Calculated properties

Formula & Space group & System & Functional & Result & measured \\
\hline
Cr4BC & I422 & +1.6% biaxial strain in the (001) plane, other dimensions held & AM05 & DOS within ~0.2 eV of E$_{F}$ 0.883 states/eV per atom & - \\
SrSbS$_{4}$ & P-1, triclinic & - & WC & m$_{e}$* 0.41 m_0 & - \\
Ir$_{2}$RuWO$_{8}$ & Cmm2, orthorhombic & uniaxial [100] strain of +3%, laterally clamped & GGA-PBEsol & DOS within ~0.4 eV of E$_{F}$ 0.531 states/eV per atom & - \\
D019 Fe3Ge & P63/mmc & -3.6% biaxial strain in the (0001) plane & MS2 & volume per atom 11.1 Å3/atom & unstrained Fe3Ge (P63/mmc): volume = 12.21 Å³/atom (diffraction) \\